{"formula": "LaRhPdSbAs", "sg": "P4/nmm", "case": "-3% biaxial strain in the (001) plane", "xc": "GGA-PBEsol", "volume [Å3/atom]": 19.7}
{"formula": "C18Br6", "sg": "Fdd2, no. 43", "experiment": "volume 19.28 Å³/atom (150 K, diffraction)", "xc": "SevenNet-l3i5+D3(BJ) (machine-learned potential)", "volume [Å3/atom]": 20.2}
{"formula": "C4H5N2O3P", "sg": "P2_1/c, no. 14", "case": "1 GPa", "experiment": "C4H5N2O3P (P21/c) at ambient pressure: volume 10.90 Å³/atom (293 K, diffraction)", "xc": "rVV10", "volume [Å3/atom]": 9.7}
{"formula": "Co2BiAsS2", "sg": "P2_1, no. 4", "xc": "GGA-PBEsol", "volume [Å3/atom]": 15.5}
{"formula": "LuCuBi2", "sg": "P4/nmm, no. 129", "xc": "r2SCAN+SOC", "volume [Å3/atom]": 23.9}
{"formula": "MgPb2SnTe4", "sg": "P2/m, no. 10", "xc": "GGA-PBEsol", "volume [Å3/atom]": 31.0}
{"formula": "C14 TiCr2", "sg": "P6_3/mmc, no. 194", "experiment": "volume 14.05 Å³/atom (diffraction)", "xc": "HSE", "volume [Å3/atom]": 13.0}
{"formula": "Ta2Si6C7Ge", "sg": "R3m, no. 160", "xc": "GGA-PBEsol", "volume [Å3/atom]": 12.2}
{"formula": "MgCd3Zn2Se6", "sg": "Cm, no. 8", "case": "-1.5% (001) biaxial strain", "xc": "PET-OMat-S (machine-learned potential)", "volume [Å3/atom]": 26.8}
{"formula": "LiTiPb2O6", "sg": "R3", "xc": "GGA-PBEsol", "volume [Å3/atom]": 12.5}
{"formula": "V5RuFe4", "sg": "P4/mmm, no. 123", "xc": "SevenNet-l3i5 (machine-learned potential)", "volume [Å3/atom]": 12.3}
{"formula": "Cr2GaN", "sg": "R3m, no. 160", "xc": "MACE-MPA-0 (machine-learned potential)", "volume [Å3/atom]": 10.9}